Computed values

Formula  lab value  Method  a-axis length [Å]  c lattice constant [Å]  ρ_calc [g/cm³]  Mean spacing of neighbouring layers [Å]
P-gold(I) bromide  a = 4.296, c = 12.146 Å (diffraction); AuBr (phase not stated): density 7.9 g/cm³  PBE+D3(BJ)  4.204  12.36  8.421  6.178